Relaxed structures from a DFT study of Ti on Ca's site in CaF2 (Fm-3m)

They can include metastable forms and reference structures, such as a clean host or a free molecule. Learned potentials proposed many of the starting structures, and made any amorphous part.

A periodic cell (Ca19F40Ti, charge -3, net moment 3 μB), relaxed in HSE06:
60
Lattice="-2.7192 5.4383 8.1575 8.1575 5.4383 2.7192 -8.1575 5.4383 -2.7192" pbc="T T T"
F -6.682 6.755 -1.393
F -4.101 4.116 -1.328
Ti -0.11 0.1 0.005
Ca -2.655 2.646 -0.004
Ca -5.444 5.423 -0.026
Ca -2.66 8.154 -0.012
F -4.125 4.104 1.326
F -1.23 4.207 1.274
F -6.75 6.745 1.341
F -4.048 6.765 1.285
F -4.057 9.435 1.331
F 1.412 4.018 1.352
F 3.909 6.683 1.425
F -1.352 6.795 1.375
F 1.331 6.772 1.403
F -1.317 9.44 1.359
F 1.383 9.467 1.367
Ca -0.13 2.585 2.589
Ca -2.616 10.992 2.618
Ca -2.66 5.291 2.684
Ca 2.685 5.325 2.742
Ca -0.006 8.145 2.737
Ca -5.375 8.097 2.763
F -3.965 6.666 3.905
F -3.984 9.535 3.971
F 1.384 3.998 4.097
F -1.269 4.082 4.116
F 3.904 6.652 4.053
F -1.345 6.753 4.085
F 1.319 6.755 4.098
F -9.454 9.47 4.093
F -6.772 9.492 4.056
F -1.319 9.46 4.099
F 1.401 9.451 4.091
F -1.24 12.123 4.236
F -4.073 12.167 4.179
F 5.699 7.885 5.164
Ca -5.361 10.743 5.441
Ca -2.652 13.581 5.409
Ca 0.014 5.407 5.455
Ca -2.826 8.062 5.511
Ca 2.857 8.105 5.464
Ca 0.07 10.78 5.452
F -5.145 7.886 5.708
F 1.364 12.147 6.746
F 1.437 6.734 6.789
F -1.249 6.76 6.799
F 1.433 9.44 6.795
F -1.272 9.487 6.81
F -3.922 9.675 6.826
F -6.705 12.203 6.757
F -3.999 12.26 6.822
F 4.1 9.497 6.86
F -1.281 12.223 6.854
Ca 0.06 8.104 8.137
Ca -2.626 10.903 8.155
Ca 0.089 13.579 8.184
Ca 2.84 11.012 8.295
F 1.406 9.464 9.498
F 4.166 9.455 9.541
